Computed values

r2SCAN predicts that ThTb3C2 (R-3m, #166) has a second-largest principal plasma energy ħω_p as a fraction of the largest of 1, a fraction of incident solar radiation absorbed by a flat surface of 50 %, a luminous transmittance in daylight (10 nm film) of 39 %, a LSPR quality factor −ε′/ε″ (λ = 633 nm) of 0.00, a reflectance at 633 nm of 42 % and a difference in reflectivity between polarization directions at a wavelength of 633 nm of 11 points.
r2SCAN gives Al4Hf4LiC7 (P-3m1, #164) a net magnetization of 0.0 μB per atom.
Boltzmann equation in r2SCAN gives HfMgO3 (R3c, #161) a ratio of coherence conductivity κ_c to total lattice thermal conductivity κ_L at 300 K (BTE with the r2SCAN functional) of 2.29 %, a ratio of κ_L in the most conductive direction to that in the least conductive at 300 K (Boltzmann transport, r²SCAN) of 1.19, a lowest directional κ_L at 300 K (r2SCAN, phonon BTE) of 11.36 W m⁻¹ K⁻¹, an average frequency-normalised phonon linewidth at 300 K (Boltzmann transport, r2SCAN) of 1.33 % and an isotropic average of the lattice thermal conductivity tensor at 300 K (Boltzmann transport, r2SCAN meta-GGA) of 12.08 W m⁻¹ K⁻¹.
HSE06 predicts that Nb4Li3O7F (P6_3mc, #186) has an enthalpy of formation of -2.5 eV atom⁻¹.
r2SCAN predicts that ordered Ge0.75Si0.25 (P-4m2, #115) has a density of 4.63 g/cm³, a decomposition energy (negative if stable) of 8 meV atom⁻¹ and a cohesive energy E_c of 4.07 eV atom⁻¹.
r2SCAN gives In3O3N (R3m, #160) a cell volume per atom of 14 Å³ per atom.
r2SCAN predicts that Co8Mn13Ta2B6 (Fm-3m, #225) has a cell volume per atom of 11 Å³ per atom.
phonons alone in PBEsol, at 300 K gives Sc2AsS (R-3m) a 300 K mean free path of conduction electrons of 7.9 nm.
r2SCAN+U gives MoLaO3 (Cmcm, #63) an enthalpy of formation of -2.9 eV atom⁻¹.
r2SCAN+U+rVV10 predicts that Cu2PbO3 (Pmmn, #59) has a computed bandgap of 1.2 eV.
HSE06 predicts that AgScTe2 (R3m) has a cell volume per atom of 29 Å³ per atom.
r2SCAN gives PtMg2 (P6_222, #180) an enthalpy of formation of -0.6 eV atom⁻¹. In experiments on PtMg2 (I4/mcm), the formation enthalpy is -196 kJ/mol, or -0.676 eV per atom (at 298 K, by solution calorimetry).
r2SCAN gives SnSc2O4 (Pnma, #62) a net magnetization of 0.0 μB per atom.
r2SCAN predicts that AlCo3Fe2 (I4/mmm, #139) has an elastic shear modulus of 122 GPa and an E-modulus of 306 GPa.
a learned potential, at 300 K with vibrations, on a structure that the potential relaxed and DFT didn't predicts that Sn3Cu10 (P6_3/m, #176) has a vibrationally corrected equilibrium volume at 300 K (machine learning interatomic potential) of 14.10 Å³ per atom. When Sn3Cu10 (P63/m) is measured, the volume is 14.02 Å³/atom (diffraction).
r2SCAN gives Ir2MnSe4 (Fd-3m, #227) an α_V/3 at 300 K (r2SCAN, full QHA) of 6.4 ppm/°C and a proportion of the positive part of the thermal expansion coefficient α at 300 K cancelled by phonons with Grüneisen parameter γ < 0, from the r2SCAN functional of 3 %.
r2SCAN+U gives Cu3In2CrO6 (P63/mcm) a computed direct band gap of 1.52 eV.
an independent-particle absorption spectrum (r2SCAN+rVV10, shifted to HSE06's gap) predicts that ScAgP2Se6 (P-31c, #163) (remark: by direct transitions alone, 0.11 eV above the indirect gap) has a photon energy at which the absorption coefficient reaches 1 μm⁻¹ of 2.49 eV.
r2SCAN predicts that the (11-22) surface of MgTa2N3 (P63/mcm) has a γ_surf of 2.5 J/m^2.
r2SCAN gives the (01-18) facet of Hf2YCaN4 (R-3m, #166) a vacuum work function of 1.8 eV.
PBEsol gives Al3Li (R-3m, #166) a cell volume per atom of 16 Å³ per atom.
a learned potential, in random cells that it relaxed and DFT didn't predicts that CdTlRbSe3 (Cc, #9) (pair: Cd Tl) has a MLIP ordering energy (MLIP-relaxed cells, no DFT relaxation) of 38 meV atom⁻¹.
r2SCAN+rVV10 predicts that Cu3K2S2Cl (R-3m, #166) has an elastic shear modulus of 12 GPa and an E-modulus of 29 GPa.
r2SCAN+rVV10 predicts that SnGa2Tc (P4_2/mnm, #136) has an enthalpy of formation of -0.1 eV atom⁻¹.